DFT-r2SCAN predicts that a (001) slab of Rb17CuC18O18N18 in C2, No. 5 (remark: may be polar) has a γ_surf of 0.38 J/m2. DFT-r2SCAN predicts that Ni21Sn2B6 in Fm-3m, No. 225 has a modulus of rigidity (G) of 86 GPa and a modulus of elasticity of 231 GPa. DFT-r2SCAN gives BaCd4Al12Te3Se6S12 in Fmm2 a modulus of rigidity (G) of 18 GPa and a modulus of elasticity of 45 GPa. RPA, on RPBE's structures predicts that the (111) surface of VPt3 in Pm-3m (sites: 2) has an adsorption energy of CO in the random phase approximation of -1.09 eV. DFT-HSE06 predicts that BaBi2S4 in Pnma, No. 62 has a net magnetic moment μ of 0.00 Bohr magnetons per atom. DFT-r2SCAN predicts that Cr3GeC6Te2 in P-6m2, No. 187 has an enthalpy of formation of -0.09 eV/atom. DFT-r2SCAN gives Sc2GeTe in Cmcm a crystallographic density D_x of 5.40 g/cm^3, a signed distance to the hull of all other phases (positive above) of 93 meV per atom, a cohesive energy (E_coh) of 4.66 eV/atom and a total density of states (TDOS) at E_F of 0.43 per eV per atom. DFT-r2SCAN gives a neutral Cu vacancy in Cu2GeTe2S in Imm2 (Cu-rich) a formation energy E_f of 0.52 eV. DFT-r2SCAN gives V4Ni12Cu3Zn in P2_1/m, No. 11 an enthalpy of formation of -0.17 eV/atom. r²SCAN+rVV10 predicts that a (001) slab of Rb3Li2SiAs3 in C2/m, No. 12 has an E_vac − E_VBM (semilocal DFT) of 1.64 eV and an electron affinity χ from a semilocal functional of 0.01 eV. r²SCAN+rVV10 predicts that CaCo2O4 in P2/m, No. 10 has a modulus of rigidity (G) of 98 GPa and a modulus of elasticity of 247 GPa. r²SCAN+rVV10 predicts that IrAsTe in P2_13, No. 198 has a modulus of rigidity (G) of 104 GPa and a modulus of elasticity of 257 GPa. Experiment gives Sb2Te3 (R-3m) a shear modulus of 18 GPa (polycrystal, 300 K, resonant ultrasound) and a Young's modulus of 45 GPa (polycrystal, 300 K, resonant ultrasound). r²SCAN+rVV10 gives Sb2Te3 in P-3c1 a modulus of rigidity (G) of 7 GPa and a modulus of elasticity of 19 GPa. DFT-r2SCAN predicts that Ti19O4N17 in P-1, No. 2 (nonmagnetic calculation) has a crystallographic density D_x of 5.12 g/cm^3, a cohesive energy (E_coh) of 6.65 eV/atom and a total density of states (TDOS) at E_F of 0.364 per eV per atom. DFT-r2SCAN predicts that a (11-21) slab of CrFe2 in P-3m1, No. 164 has a γ_surf of 2.47 J/m2. DFT-HSE06 gives InAl2As3 in Cc, No. 9 a calculated band gap E_g of 2.04 eV.